Calculated properties

TiS2, sheet, on the lattice of TiSe2 by PBE (remark: without LO-TO splitting) -> highest zone-center phonon 340 cm⁻¹
MgMnSeTe (space group #6) by PBE (remark: doubtful: it includes the strain energy of another functional's geometry) -> formation energy -0.65 eV per atom
hcp columbium (space group #194) by CHGNet 0.3.0 (machine-learned potential) (remark: doubtful: it relaxed to a cell whose proportions differ from the given one's by over 8%) -> elastic constant C11 -53.57 GPa, elastic constant C12 366.6 GPa, elastic constant C13 128.0 GPa, elastic constant C33 165.9 GPa, elastic constant C44 3.54 GPa
Sc2Al3B3N8 (space group #6), at p = 4 GPa by r2SCAN -> lattice constant a 5.417 Å, lattice constant b 2.982 Å, lattice constant c 9.237 Å, density 3.510 g/cm³, mean distance to the nearest neighbour 1.712 Å, shortest distance from Sc to its first shell of neighbours 1.995 Å
WVSe2Te2, sheet, +3% uniaxial strain along a shortest lattice vector by r2SCAN+rVV10 (remark: doubtful) -> work function 4.89 eV
seifertite (silicon(IV) oxide) (space group #60) by PBEsol -> density 4.306 g/cm³, mean distance to the nearest neighbour 1.771 Å, lattice constant a 4.083 Å, lattice constant b 5.044 Å, lattice constant c 4.501 Å, mean distance from the Si site to its 6 nearest neighbours 1.788 Å; vs measured: density = 4.3 g/cm³ (seifertite), a = 4.099, b = 5.018, c = 4.547 Å (powder, on the paper's own axes)
indium(II) sulfide (InS), 2D sheet by PBE+D3(BJ)+SOC (remark: without LO-TO splitting) -> highest zone-center phonon 286 cm⁻¹
L12 TaCo3 (space group #221), at p = 5 GPa by EAM (force field) -> enthalpy relative to the R-3m structure 5.21 meV/atom
RbNaH4N2 (space group Pm), at 3 GPa by LDA -> theoretical smallest direct gap 1.733 eV
CoGaAl (space group F-43m) by optB86b-vdW -> formation energy -0.25 eV per atom
SrPbTi2O6 (space group #123), keeping the SrPbSn2O6 lattice by HSE06 -> theoretical smallest direct gap 3.168 eV
Li3As (space group Pm-3m) by PBEsol (remark: doubtful) -> bulk modulus 36 GPa
ordered Ge2.5Si0.5N4 (space group #82), under biaxial strain of +2.4% in the (001) plane by PBEsol -> lattice constant a 6.932 Å, lattice constant c 6.536 Å, density 5.322 g/cm³, mean distance to the nearest neighbour 1.816 Å, shortest distance from N to its first shell of neighbours 1.764 Å, longest distance from N to its first shell of neighbours 1.882 Å
Ba2SnTiO6 (space group #123), input geometry: Pmm2, No. 25 by rigid-ion Morse (force field) -> volume 13.4 Å³ per atom
lanthanum aluminum oxide (LaAlO3) (space group #156) by r2SCAN+rVV10 -> formation energy -3.08 eV per atom; vs measured: La2Al2O6 (R-3c): formation enthalpy = -3588 kJ/mol (298 K)
trigonal Se (space group P3221), -4.5% uniaxial strain along [1-100] by PET-OMAD-S+D3(BJ) (machine-learned potential) -> volume 22.0 Å³ per atom; vs measured: unstrained Se (P3121): volume = 26.10 Å³/atom (diffraction)
ordered Al0.75In0.25P (space group #215) by PBEsol -> lowest optical phonon at the zone centre (negative if imaginary) 91.32 cm⁻¹
6H-SiC (space group P63mc), started as P63mc (form 2) by EDIP (force field) -> volume 10.4 Å³ per atom; vs measured: volume = 10.36 Å³/atom (6-layer polytype, diffraction)
Ti6AlInC2 (space group #51), under biaxial strain of +1.5% in the (100) plane by PET-OMat-S (machine-learned potential) -> volume 15.2 Å³ per atom
BaPbSn2O6 (space group Amm2) by LAK (remark: doubtful: it includes the strain energy of another functional's geometry) -> formation energy -2.10 eV per atom
GaAlO3 (space group #8), under biaxial strain of -1.6% in the (001) plane by PBE -> longest distance from Ga to its first shell of neighbours 2.089 Å, strain normal to the (001) plane 0.934 %
L12 Ni3Fe (space group #221) by revPBE -> magnetic moment 1.24 μB per atom; vs measured: saturation moment per atom = 1.2 μB (Cu3Au type, ordered, approximate)
Si5CGe4 (space group #160), uniaxial strain ε = -1% along [0001] by r2SCAN -> volume 19.0 Å³ per atom
Y3Si2Br (space group #164) by PET-OMAD-S (machine-learned potential) -> formation energy -0.98 eV per atom
Sn3GeSi2N8 (space group #6), uniaxial strain ε = +2% along [001] by PBEsol+D3 -> theoretical smallest direct gap 0.932 eV
magnesium monoxide (MgO) by SCAN -> volume 9.3 Å³ per atom; vs measured: volume = 9.28 Å³/atom (77 K, diffraction)
BaZrO2I2 (space group P4mm) by HSE06@PBE -> theoretical band gap 2.12 eV
L12 Pt3Fe (space group #221) by PBE (remark: not the ground state) -> bulk modulus 226 GPa
tellurium(IV) oxide (TeO2) (space group #19) by PBEsol -> theoretical band gap 2.86 eV; vs measured: TeO2 (amorphous): optical gap = 3.37 eV
zirconium orthogermanate (ZrGeO4) (space group #119) by MACE-MPA-0 (machine-learned potential) -> elastic constant C44 46.66 GPa, Poisson's ratio (Hill average) 0.354, longitudinal speed of sound in a polycrystal 6.948 km/s, transverse speed of sound in a polycrystal 3.303 km/s, elastic Debye temperature 470.9 K
cubic antiperovskite Sr3SnO by MACE-MPA-0 (machine-learned potential) -> longitudinal speed of sound in a polycrystal 4.461 km/s, transverse speed of sound in a polycrystal 2.771 km/s, elastic Debye temperature 301.3 K
Sn2Si5Ge7 (space group #44), Imm2 ordered phase, 29% dissimilar pairs by r2SCAN -> formation energy 0.05 eV per atom